Computed values

At the DFT-PBEsol level, a neutral Ru antisite on the Ir site (next to 12 Ir) in RuIr7 (#225) (32-atom supercell, Ir-rich conditions) shows a formation energy E_f of -0.07 eV.

At the DFT-PBEsol level, a K dopant on a Sr site in Ruddlesden-Popper strontium orthotitanate (substitution level 1/10) (remark: doubtful: the moment doesn't fit the electron count, so bands are partly filled on this k-mesh) shows a computed largest gap near EF of 2.062 eV and a computed HOMO-LUMO energy gap ΔEHL of 0.000 eV. In the lab, undoped Sr2TiO4 (I4/mmm) shows a band gap of 3.25 eV (powder, photoelectrochemical photocurrent spectrum).